{"formula": "B2 PtTi", "xc": "GGA-PBEsol", "remark": "without LO-TO splitting", "highest phonon wavenumber at q = 0 (without LO–TO splitting) [1/cm]": 152}
{"formula": "SiGeP2O", "sg": "P21", "case": "+1% biaxial strain in the (010) plane", "xc": "r²SCAN", "volume per atom [Å^3/atom]": 19.5}
{"formula": "Bi2Te2Se", "case": "sheet, -1% biaxial strain in its plane", "xc": "GGA-PBEsol", "⟨dNN⟩ [Å]": 3.029, "thickness between the outermost atoms [Å]": 7.286, "minimum first-shell coordination distance d_min of Bi [Å]": 3.020, "distance from Bi to its farthest first-shell neighbor [Å]": 3.064}
{"formula": "SnGeSi", "sg": "#44", "xc": "SCAN", "remark": "doubtful: it includes the strain energy of another functional's geometry", "heat of formation [eV per atom]": 0.12}
{"formula": "ZnCdSSe", "sg": "#25", "case": "+1.6% uniaxial strain along [001], other dimensions held", "lab value": "Cd0.5Zn0.5S0.5Se0.5 (wurtzite, P63mc): band gap = 2.43 eV (film, 300 K, optical transmission)", "xc": "GGA-PBE", "theoretical direct band gap [eV]": 0.812}
{"formula": "TaWS4", "case": "sheet, on the lattice of TaWSe4", "xc": "GGA-PBEsol", "theoretical band gap Eg [eV]": 0.00}
{"formula": "PtPd3Ge2Si2", "sg": "#6", "case": "+0.5% uniaxial strain along [100]", "xc": "GGA-PBEsol", "distance from Ge to its farthest first-shell neighbor [Å]": 2.901, "mean transverse strain ε_trans [%]": -0.198}
{"formula": "InBPSb", "sg": "Pmm2", "xc": "r²SCAN", "density of states within about 0.2 eV of the Fermi energy [states/eV per atom]": 0.421, "⟨vF⟩ [10⁵ m/s]": 7.056}
{"formula": "BiCuSCl2", "sg": "#63", "case": "-3% uniaxial strain along [010], other dimensions held", "xc": "MACE-MPA-0 (machine-learned potential)", "remark": "without LO-TO splitting", "highest phonon wavenumber at q = 0 (without LO–TO splitting) [1/cm]": 335}
{"formula": "NbTaS5", "sg": "#107", "xc": "GGA-PBE", "density of states within about 0.2 eV of the Fermi energy [states/eV per atom]": 0.447}
{"formula": "ordered Si0.25Ge0.75C", "sg": "#215", "xc": "SevenNet-0 (machine-learned potential)", "volume per atom [Å^3/atom]": 11.8}
{"formula": "Sb2RuFeO6", "sg": "Pmm2", "xc": "GGA-PBE", "remark": "doubtful", "volume per atom [Å^3/atom]": 13.7}
{"formula": "BiSnNiAu", "sg": "#156", "xc": "MACE-MPA-0 (machine-learned potential)", "remark": "without LO-TO splitting", "highest phonon wavenumber at q = 0 (without LO–TO splitting) [1/cm]": 176}
{"formula": "VOBr", "case": "sheet, +0.75% biaxial strain in its plane", "xc": "HSE", "remark": "doubtful: this k-mesh is coarse for a metal", "valence band maximum below the vacuum level [eV]": 6.96}
{"formula": "Cd5SeTe4", "sg": "C2/m", "xc": "GGA-PBE", "heat of formation [eV per atom]": -0.31}
{"formula": "NiFeO4", "case": "sheet", "xc": "LDA", "WF [eV]": 7.75}
{"formula": "Cu5W", "sg": "#167", "xc": "MACE-MPA-0 (machine-learned potential)", "polycrystalline shear modulus in the Voigt-Reuss-Hill approximation [GPa]": 52.41, "modulus of elasticity (Hill average) [GPa]": 143.5, "elastic tensor component C11 [GPa]": 278.8, "elastic tensor component C12 [GPa]": 176.6, "elastic tensor component C13 [GPa]": 118.5, "elastic tensor component C33 [GPa]": 268.5}
{"formula": "NiO", "sg": "R-3m", "lab value": "NiO (Fm-3m): volume = 9.11 Å³/atom (diffraction)", "xc": "GGA-PBE", "volume per atom [Å^3/atom]": 9.2}
{"formula": "AcH2", "sg": "#225", "case": "-1.5% uniaxial strain along [111]", "xc": "SevenNet-l3i5 (machine-learned potential)", "E_strain [meV/atom]": 0.333, "σ (uniaxial, tension positive) [GPa]": -0.458}
{"formula": "ordered InTe0.5S0.5", "sg": "#166", "xc": "LDA", "density of states within about 0.2 eV of the Fermi energy [states/eV per atom]": 0.482, "⟨vF⟩ [10⁵ m/s]": 7.470}
{"formula": "HfTe5", "sg": "Cmcm", "case": "+2% biaxial strain in the (010) plane, other dimensions held", "xc": "PBE+D3(BJ)", "E_strain [meV/atom]": 6.969, "direction-averaged in-plane stress σip (positive for tension) [GPa]": 1.848}
{"formula": "SnMg2GeO6", "sg": "#146", "case": "+1% biaxial strain in the (11-20) plane", "xc": "GGA-PBE", "volume per atom [Å^3/atom]": 10.8}
{"formula": "VGaMg2P4", "sg": "#82", "case": "+2% biaxial strain in the (100) plane", "xc": "PET-OMAD-S (machine-learned potential)", "remark": "without LO-TO splitting", "highest phonon wavenumber at q = 0 (without LO–TO splitting) [1/cm]": 413}
{"formula": "ordered InP0.4As0.6", "sg": "#160", "xc": "GGA-PBEsol", "mass density [g/cm³]": 5.283, "⟨dNN⟩ [Å]": 2.586, "lattice parameter a [Å]": 4.247, "unit cell dimension c [Å]": 51.97, "average distance from the In site to its 4 nearest neighbors [Å]": 2.600}